Calculated properties

Within r2SCAN, BaCa₂LaCu [P4/mmm] is found to have a spectral extent of optical hyperbolicity of 0.00 eV and an average interband contribution to Im(ε) in the 800–2500 nm range of 29.
Ce₂PuSb₂N₂ [C2/m] was studied in r2SCAN, where its spacing between the uppermost valence band and the next one of like spin equals 0.01 eV.
Within r2SCAN, CoZn₃ [P6₃/mmc] is found to have a bare conduction-electron plasma energy Ep of 3.66 eV, a minimum Drude plasma frequency over polarization directions of 2.66 eV, a lowest plasmon frequency of 14.48 eV, a localized surface plasmon resonance quality factor −ε1/ε2 at 633 nm of 0.34, a solar-weighted absorptance of an optically thick sample of 38 % and a luminous transmittance of a 10 nm thick film of 24 %.
Within r2SCAN+rVV10, Cu₂InAlTe₄ [I-42m] is found to have an electron band mass of 0.20 m₀.
Within r2SCAN, La₄MgPd₁₅ [P4/mmm] is found to have a mean Bader basin volume V_Bader of La of 18.0 Å³, a mean Bader basin volume V_Bader of Mg of 5.6 Å³ and a mean Bader basin volume V_Bader of Pd of 18.7 Å³.
MnFe₃S₄ [P-43m] was studied in r2SCAN, where its average Bader charge of Mn equals 0.92 e, its average Bader charge of Fe equals 0.99 e and its average Bader charge of S equals -0.97 e.
Within r2SCAN, BaAg₂In₂ [I4/mmm] is found to have an interband ε2 at 0.5 eV of 39, an interband ε2 at 0.75 eV of 35, an interband ε2 at 1 eV of 33, an interband ε2 at 1.25 eV of 28, an interband ε2 at 1.5 eV of 27 and an interband ε2 at 2 eV of 13.
Within r2SCAN, TiRuIrPt [Pmmm] is found to have an elastic stiffness C11 of 422 GPa, an elastic stiffness C12 of 228 GPa, an elastic stiffness C13 of 213 GPa, an elastic stiffness C22 of 452 GPa, an elastic stiffness C23 of 185 GPa and an elastic stiffness C33 of 458 GPa.
Within r2SCAN, AcAmZr₂O₇ [Imma] is found to have a magnitude of the Am spin magnetic moment with spin-orbit coupling of 5.20 μB and a spin contribution to the total magnetic moment with SOC of 5.85 μB per formula unit.
Within r2SCAN, ZrMoFe [Amm2] is found to have a largest sphere-integrated spin magnetic moment of 2.64 μB and a relative energy of the lowest-lying non-altermagnetic spin structure (lowest altermagnet taken as zero) of -265 meV per magnetic atom.
KNaGdTaO₅ [P4/nmm] was studied in HSE06, where its computed direct band gap equals 4.86 eV and its computed Eg^SOC equals 4.85 eV.
Eu₂AgSi₃ [Fddd] was studied in r2SCAN, where its ΔHf equals -0.59 eV per atom.
Within r2SCAN+U, FeSO₄·2H₂O [Pccn] is found to have a mean Bader basin volume V_Bader of Fe of 9.6 Å³, a mean Bader basin volume V_Bader of H of 2.0 Å³, a mean Bader basin volume V_Bader of S of 3.4 Å³ and a mean Bader basin volume V_Bader of O of 15.1 Å³.
MnInZrF₇ [Cmcm] was studied in r2SCAN+U, where its ΔHf equals -3.29 eV per atom.
Sn-119 Mossbauer data on Li₃Y₃SnS₈ [R-3m] was studied in r2SCAN, where its chemical isomer shift of tin relative to SnO₂ or CaSnO₃ equals 1.04 mm/s, its quadrupole splitting ΔEQ of Sn equals 0.11 mm/s, its Vzz(Sn) equals -1.34 ×10²¹ V/m² and its η of the EFG at Sn equals 0.00.
Within r2SCAN, Hf₃ZrSb₂P₂ [P3m1] is found to have a volume of 20.7 A^3/atom.
Within r2SCAN, Mg₂CuIn₈ [P4/mmm] is found to have a bulk modulus B of 49 GPa.
Within r2SCAN shifted to the HSE06 gap, Sr₄ZrTi₃O₁₂ [P4/mmm] is found to have a refractive index at 589 nm (E ⊥ c) of 2.22 and an index of refraction for c-polarized light (589 nm) of 2.23.
RbLiHgF₆ [P312] was studied in r2SCAN shifted to the HSE06 gap, where its computed offset of the absorption onset above the band gap equals 0.71 eV, its E_onset (direct absorption, α = 10/μm) equals 3.33 eV, its direct absorption coefficient at 589 nm equals 0.00 per μm and its ideal solar cell efficiency for a 0.5 μm thick absorber with direct absorption only equals 2.2 %.
Within r2SCAN, CaCrAs₂ [R-3m] is found to have a plasma frequency of 3.23 eV, a vF,rms of 4.59 ×10⁵ m/s, a ρ0λ product of 22.4 ×10⁻¹⁶ Ω m², a minimum plasma energy ħω_p of 1.36 eV, a max. plasma freq. of 3.84 eV and a resistivity scaling figure of merit ρλ for the best axis of 15.9 ×10⁻¹⁶ Ω m².
Within r2SCAN, Ca3MgIn12 [P4/mmm] is found to have a Vzz(Mg) of -0.01 ×10²¹ V/m².
Within r2SCAN, Hf4C2TeSe [P-6m2] is found to have a bulk modulus B of 159 GPa.
Within r2SCAN, YMn₆Sn₄Ge₂ [P6/mmm] is found to have a nearest-neighbour bond length d(Mn–Ge) of 2.58 Å, a nearest-neighbour bond length d(Mn–Sn) of 2.86 Å, a smallest tin–tin separation d_min of 2.86 Å and a nearest-neighbour bond length d(Y–Sn) of 2.97 Å.
In experiments on ZrH6O3F4 (P-1), the volume is 9.37 Å³/atom (diffraction). Within r2SCAN+rVV10, ZrF₄·3H₂O [P2₁/c] is found to have a volume of 9.1 A^3/atom.